DFT results

* NbAs (P63/mmc): DFT-PBEsol θ$_D$ from elastic constants 448.9 K; vs measured: NbAs (Weyl semimetal phase, I41md): Debye temperature = 450 K (single crystal, calorimetric, thermal relaxation calorimetry)
* monoclinic ZnN$_4$H$_8$Br$_2$ (C2/m), (001) in-plane biaxial strain of +1%: DFT-PBEsol average volume per atom 10.1 Å^3/atom
* trigonal Sn$_3$S$_5$Se (P3m1), under uniaxial strain of -3% in the [0001] direction: SevenNet-l3i5+D3(BJ) (machine-learned potential) average volume per atom 22.7 Å^3/atom
* GaScN2 (P3m1): DFT-PBEsol effective mass of electrons 0.20 m_e
* W2Mo2S7Se (Pm), -1.6% biaxial strain in the (001) plane: PBE+D3(BJ) (remark: doubtful) effective mass of electrons 0.70 m_e
* triclinic HfV$_3$Se$_8$ (P1): MACE-MPA-0 (machine-learned potential) average volume per atom 20.6 Å^3/atom
* trigonal In$_6$NP$_3$Sb$_2$ (P3m1), under uniaxial strain of -2.4% in the [1$\bar{1}$00] direction: PET-OMat-S (machine-learned potential) average volume per atom 27.4 Å^3/atom
* tetragonal ordered SnS$_{0.5}$Te$_{0.5}$ (P4/mmm), at 1 GPa: DFT-PBE (remark: without LO-TO splitting) maximum zone-center phonon frequency (no LO-TO splitting) 103 cm⁻¹